First-principles data

GaAl2Sb3 (Imm2), +0.75% uniaxial strain parallel to [010]; DFT-PBEsol; lattice constant a 4.354 Å; lattice constant b 13.15 Å; lattice constant c 6.121 Å; density 4.635 g/cm³; mean distance to the nearest neighbour 2.660 Å; shortest distance from Al to its first shell of neighbours 2.668 Å
Ge3C (P3m1), biaxial ε∥ = -0.8%, (0001) plane; DFT-PBE; lattice constant a 3.611 Å; lattice constant c 6.189 Å; density 5.463 g/cm³; mean distance to the nearest neighbour 2.140 Å; shortest distance from Ge to its first shell of neighbours 2.019 Å; longest distance from Ge to its first shell of neighbours 2.484 Å
NaPb (P4/mmm); DFT (r2SCAN); lattice constant a 3.335 Å; lattice constant c 4.982 Å; density 6.897 g/cm³; mean distance to the nearest neighbour 3.335 Å; shortest distance from Pb to another atom 3.335 Å
HfNiP (Pnma); DFT-PBE; lattice constant a 6.298 Å; lattice constant b 3.695 Å; lattice constant c 7.147 Å [experiment: a = 6.24, b = 3.716, c = 7.135 Å (on the paper's own axes)]
InGa6AlN8 (Pm), biaxial ε∥ = +1%, (010) plane; DFT-PBEsol; lattice constant a 5.278 Å; lattice constant b 3.190 Å; lattice constant c 11.29 Å; density 5.874 g/cm³; mean distance to the nearest neighbour 1.949 Å; shortest distance from In to its first shell of neighbours 2.102 Å
NaLi2Sb (Fm-3m); DFT (r2SCAN); lattice constant a 6.818 Å; density 3.324 g/cm³; mean distance to the nearest neighbour 2.952 Å
MgO (F-43m); DFT (LDA); lattice constant a 4.524 Å; density 2.891 g/cm³; mean distance to the nearest neighbour 1.959 Å [experiment: MgO (periclase, Fm-3m): density = 3.58 g/cm³ (298 K)]
Na3V6N11 (P4bm), at a pressure of 4 GPa; DFT-PBEsol; lattice constant a 10.31 Å; lattice constant c 4.831 Å; density 3.420 g/cm³; mean distance to the nearest neighbour 1.892 Å; shortest distance from Na to its first shell of neighbours 2.589 Å; longest distance from Na to its first shell of neighbours 3.316 Å
Au4GaSn (R3); DFT-PBEsol; lattice constant a 5.391 Å; lattice constant c 13.24 Å; density 14.59 g/cm³; mean distance to the nearest neighbour 2.779 Å
InBPSb (R3m), at a pressure of 6 GPa; DFT-PBEsol; lattice constant a 3.808 Å; lattice constant c 19.24 Å; density 5.739 g/cm³; mean distance to the nearest neighbour 2.149 Å; shortest distance from In to its first shell of neighbours 2.438 Å; longest distance from In to its first shell of neighbours 2.727 Å
LaBiFe2O6 (R3), biaxial ε∥ = -2%, (0001) plane; DFT-PBE; lattice constant a 5.506 Å; lattice constant c 14.04 Å; density 7.509 g/cm³; mean distance to the nearest neighbour 2.032 Å; shortest distance from Fe to its first shell of neighbours 1.926 Å; longest distance from Fe to its first shell of neighbours 2.133 Å
orthorhombic tridymite (SiO2) (C2221), -1% uniaxial strain along [001]; DFT-PBE; lattice constant a 5.030 Å; lattice constant b 8.932 Å; lattice constant c 8.313 Å; density 2.137 g/cm³; mean distance to the nearest neighbour 1.618 Å; shortest distance from Si to its first shell of neighbours 1.613 Å [experiment: SiO2 (C2221): a = 5.034, b = 8.755, c = 8.212 Å (diffraction, on the paper's own axes); unstrained SiO2 (α-tridymite, C2221): density = 2.26 g/cm³ (natural mineral)]